First-principles data

ZnBeO2 (zinc beryllium oxide) [Pca21] by DFT-r2SCAN => volume 9.0 A^3/atom
2H-TaS2 by r²SCAN+D4 => formation energy -1.22 eV per atom; vs observed: formation enthalpy -1.223 eV/atom (powder, Kubaschewski's thermochemical tables)
Tl2GeO3 [Cmc21] by DFT-HSE06 => calculated VBM–CBM gap 3.33 eV
Ba3Si (barium silicide) [Cmcm] by r²SCAN+rVV10 => total magnetic moment per atom 0.00 μB per atom
AlHf3N2 [P63/mmc], (10-10) surface by DFT-r2SCAN => work function 3.41 eV
ScZrIr2 intermetallic [P4/mmm], (111) surface by DFT-r2SCAN => work function 3.98 eV
Cs3Bi2Cu3O6 (cesium bismuth copper oxide) [R-3m], (01-12) surface by DFT-r2SCAN => E_surf 0.24 J m-2
FeNiAl2 intermetallic [Fm-3m] by DFT-r2SCAN => volume 11.8 A^3/atom
Li4Cu2Zn7Al4Se16 [I-42m] by DFT-HSE06 => calculated VBM–CBM gap 2.25 eV
LaCo4AlO3N [P4mm] by DFT-r2SCAN => density 6.77 g/cm3, decomposition energy ΔE_d (compound minus competing phases) 359 meV/atom, DOS at E_F 0.23 per eV per atom
CaRh3As2 (calcium rhodium arsenide) [C2/m], neutral Ca monovacancy (V_Ca), Ca-rich conditions by DFT-r2SCAN => defect formation enthalpy ΔH_f 3.68 eV
Li3Ba2AgTe4 (lithium barium silver telluride) [Pmc21] by DFT-HSE06 => calculated direct band gap 2.27 eV, calculated band-gap energy (incl. SOC) 2.03 eV
Zr2CuN (zirconium copper nitride) [P63/mmc], (10-10) surface by DFT-r2SCAN => work function 3.74 eV
scheelite CeNbO4 by r²SCAN+U => density 5.94 g/cm3, decomposition energy ΔE_d (compound minus competing phases) -77 meV/atom
Y2WO6 (yttrium tungsten oxide) [P42/mnm] by DFT-r2SCAN => density 6.24 g/cm3, decomposition energy ΔE_d (compound minus competing phases) 95 meV/atom, atomisation energy per atom 6.92 eV per atom; vs observed: Y2WO6 (P21/m): density 6630 kg/m³
LuOs2SiC [Cmcm], interstitial H by DFT-r2SCAN => binding energy of an extra hydrogen atom to the host lattice -0.57 eV, excess volume of the cell with one added H atom over the pristine cell 1.8 Å³, difference in total cell magnetic moment (with minus without one interstitial H atom) 0.00 μB